Calculations on RuRh2Zn [P4/mmm] with r²SCAN yield a volume per atom of 13.5 Å^3/atom.
With r²SCAN, we obtain for TaZrC2 [#59] a density of 10.25 g/cm³, an average nearest-neighbor distance ⟨dNN⟩ of 2.251 Å, a cell length a of 3.227 Å, a unit cell dimension b of 4.583 Å, a lattice constant c of 6.486 Å and a mean bond length between the Zr site and its 6 nearest neighbours of 2.323 Å.
With r²SCAN, we obtain for CdAuSn [#216] (keeping the AgAuSn lattice) a lowest Γ-point phonon frequency excluding acoustic modes (imaginary reported as negative) of 122.0 cm-1, a λep of 0.358 and a mean free path of electrons at 300 K of 16.90 nm.
Calculations on Ga4PAs3 [Pmm2] with HSE06 yield an E_form of -0.48 eV per atom.
With PET-OMAD-S (machine-learned potential), we obtain for SrLaRu2Ge2 [#99] an E_form of -0.61 eV per atom.
With TASK, we obtain for Rb2InBiI6 [#146] an average electron effective mass of 0.25 m₀.
In experiments on LuVO4 (I41/amd), the volume is 12.80 Å³/atom (298 K, diffraction). Calculations on scheelite-type lutetium orthovanadate with PBEsol yield a volume per atom of 11.2 Å^3/atom.
Calculations on WMoRu2 [#47] with LDA yield a density of electronic states g(E) within roughly 0.2 eV on either side of the Fermi level of 1.025 states/eV per atom and a ⟨vF⟩ of 4.935 10⁵ m/s.
Calculations on Pd5Ni [P4/mmm] with PBEsol yield a volume per atom of 13.9 Å^3/atom.
Calculations on Zr2N [#164] with WC yield a density of electronic states g(E) within roughly 0.2 eV on either side of the Fermi level of 1.020 states/eV per atom and a ⟨vF⟩ of 2.533 10⁵ m/s.
In the lab, Co3N (P6322) shows a formation enthalpy of 8.4 kJ/mol (298 K). With r²SCAN, we obtain for Co3N (tricobalt nitride) [#187] an E_form of 0.14 eV per atom.
Calculations on Na2TeO4 (disodium tellurate) [#121] with SCAN+rVV10 (remark: doubtful) yield a hole effective mass mh* harmonically averaged over directions of 6.555 m₀.
Calculations on Pb2SnS2Te [#164] with PBEsol yield a compression modulus of 53 GPa.
With PBEsol, we obtain for SrNiTeO6 [#149] (remark: without LO-TO splitting) a highest optical phonon frequency at Γ of 676 cm-1.
When NaBiTi2O6 (alloy, R3c) is measured, the refractive index is 2.321 (film, transmission fringes). Calculations on NaBiTi2O6 [P4mm] with r2SCAN+D3(BJ)-ATM yield a lowest Γ-point phonon frequency excluding acoustic modes (imaginary reported as negative) of 81.38 cm-1, an average high-frequency dielectric constant of 5.085, a static refractive index n(0) averaged over directions of 2.255 and an extraordinary minus ordinary refractive index of -0.072.
With optB88-vdW, we obtain for CaMg5As4 [#164] ((10-10) in-plane biaxial strain of -1.5%) a volume per atom of 22.2 Å^3/atom.
With PBEsol, we obtain for ZnCd2SeTe2 [#156] (remark: without LO-TO splitting) a highest optical phonon frequency at Γ of 185 cm-1.
With r2SCAN+SOC, we obtain for Ir2SnPb3 [Pn-3m] (+4.5% shear strain between [001] and [110]) a shear stress τ of 0.989 GPa.
With optB88-vdW, we obtain for Ta2Al3Pb [#69] a lowest Γ-point phonon frequency excluding acoustic modes (imaginary reported as negative) of -28.01 cm-1.
Calculations on TaW2Mo2C5 [#156] with r²SCAN yield a cell length a of 2.934 Å, a lattice constant c of 14.20 Å, a density of 12.56 g/cm³ and an average nearest-neighbor distance ⟨dNN⟩ of 2.194 Å.
Calculations on Nb3Fe [#12] with PBEsol yield a cell length a of 6.273 Å, a unit cell dimension b of 6.270 Å, a lattice constant c of 3.172 Å, a density of 8.906 g/cm³, an average nearest-neighbor distance ⟨dNN⟩ of 2.725 Å and a mean separation ⟨d⟩ between iron and its 8 closest neighbors of 2.726 Å.
Calculations on TiMo2Cr [#123] with HSE06 yield a compression modulus of 227 GPa.
With PBEsol, we obtain for Au3N (gold(I) nitride) [#221] a compression modulus of 120 GPa.
As measured, TiB (Pnma) has a volume of 10.67 Å³/atom (diffraction). With LDA, we obtain for B27-titanium monoboride a volume per atom of 10.2 Å^3/atom.